As measured, WGe2 (I4/mmm) has a density of 12.1 g/cm³ (MoSi2 type, X-ray density, Ge-rich limit of homogeneity range, X-ray powder diffraction) and a = 3.32, c = 8.192 Å (powder, diffraction). tungsten digermanide (#139) was studied in DFT (r2SCAN), where its density equals 12.09 g/cm^3, its average distance from each atom to its closest neighbor equals 2.672 angstrom, its a-axis lattice constant equals 3.323 angstrom, its lattice parameter c equals 8.184 angstrom and its minimum W–neighbor distance d_min equals 2.700 angstrom.
Within DFT (r2SCAN), RuTaO4 (#13) is found to have a density of 8.593 g/cm^3, an average distance from each atom to its closest neighbor of 1.959 angstrom, an a-axis lattice constant of 4.634 angstrom, a cell length b of 5.727 angstrom, a conventional unit cell angle β of 91.23 ° and a mean distance between the ruthenium site and the 6 closest atoms of 2.051 angstrom.
TiNi4Ge5 (#123) was studied in DFT-PBEsol, where its density equals 8.182 g/cm^3, its average distance from each atom to its closest neighbor equals 2.533 angstrom, its a-axis lattice constant equals 2.894 angstrom, its lattice parameter c equals 15.64 angstrom and its average Ge-site bond length (first coordination sphere) equals 2.535 angstrom.
Sc6SiC (P2/m) was studied in DFT (r2SCAN), where its density equals 2.899 g/cm^3, its average distance from each atom to its closest neighbor equals 2.571 angstrom, its a-axis lattice constant equals 6.541 angstrom, its cell length b equals 3.263 angstrom, its lattice parameter c equals 8.401 angstrom and its conventional unit cell angle β equals 98.24 °.